Computed values

formula  symmetry  system  method  remark  computed E_g [eV]  measured
NbTa5N3  Cm  -  SCAN  -  0.00  -
SnGe5  Imm2  -  PBEsol  -  0.00  -
GaTlPAs  R3m  -  HSE06  -  0.33  -
Bi2Sb2Se3Te2S  Pm  -  HSE06@PBE  -  0.22  -
NiCo2Ir(110) surface  Pmmm  4.2 Å thick  PBE  not the ground state  0.00  -
Mg2AsCl(11-20) surface  R3m  10.9 Å thick  PBEsol  -  0.73  -
PtCs2C2(11-20) surface  P-3m1  11.5 Å thick  PBE0@PBE  -  2.27  -
CuCaP(11-20) surface  P63/mmc  4.0 Å thick  r2SCAN  -  1.15  CuCaP (hexagonal, planar Cu-P sheets, P63/mmc): optical gap 2.5 eV (film, optical transmission and reflection)
Zn3STe2  F222  -  PBE  -  0.96  -
hafnium silicate(100) surface  P-421m  9.0 Å thick  r2SCAN  -  5.19  bulk HfSiO4 (amorphous): band gap 6.0 eV
Ga2In2S2TeSe  P31m  -  HSE06  -  0.73  -
AuAsO3  C2/c  -  HSE06@PBE  -  2.44  -
Ga3InO6  Cm  -  PBE  -  1.86  (In0.25Ga0.75)2O3 (alloy): band gap 4.55 eV (PLD film)
InScN2(100) surface  C2/m  6.8 Å thick  LDA  -  1.41  -
L10 ZnNi(110) surface  P4/mmm  3.8 Å thick  PBE  -  0.00  -
Ge2BiSbTe5(010) surface  Cm  6.2 Å thick  r2SCAN  -  0.94  -
Pb6S5Se  C2/m  (100) surface, 12.6 Å film  HSE06@PBE  -  1.44  -
tetragonal germanium disulfide  I-42d  -  HSE06  -  3.48  GeS2 (phase not stated): band gap 3.4 eV
Zr3WCoRuSi3  Pm  -  rSCAN  -  0.00  -
Ga4GeS8  C2/m  -  HSEsol  -  1.41  -
wurtzite CdSe  P63mc  -  HSE06@PBE  -  1.44  band gap 1.7 eV (bulk)
BaCsI3  Pnma  -  PBEsol+D3(BJ)  -  3.69  -
W3Mo2  C2/m  (100) surface, 19.2 Å film  r2SCAN  -  0.00  -
GaInAsSb  Pmm2  -  HSEsol  doubtful: the step to a band edge, which was taken from another method's bands, may not hold here  0.00  -